Simulation summary

Experiment gives unstrained PbSnO3 (Fd-3m) a band gap of 2.8 eV (powder, UV-vis diffuse reflectance). At the SCAN level, cubic perovskite PbSnO3 in Pm-3m (on the lattice of BaSnO3) shows a calculated lowest direct bandgap of 2.606 eV.

According to DFT-PBEsol, K<sub>2</sub>TlSbBr<sub>6</sub> in Fm-3m, cubic has a volume of 38.9 Å^3/atom.

At the MACE-MPA-0 (machine-learned potential) level, Fe<sub>2</sub>AlB<sub>2</sub> in Cmmm, orthorhombic (biaxially strained by -0.8% in the (001) plane) shows an elastic strain energy of 1.531 meV per atom and an average in-plane normal stress (+ tensile, − compressive) of -3.624 GPa.

Experiment gives Sr2CrReO6 (Fm-3m) a saturation moment per atom of 0.129 μB (film, magnetometry). According to PBE+U, cubic double perovskite Sr<sub>2</sub>CrReO<sub>6</sub> (remark: doubtful) has a magnetization M of 0.10 Bohr magnetons per atom.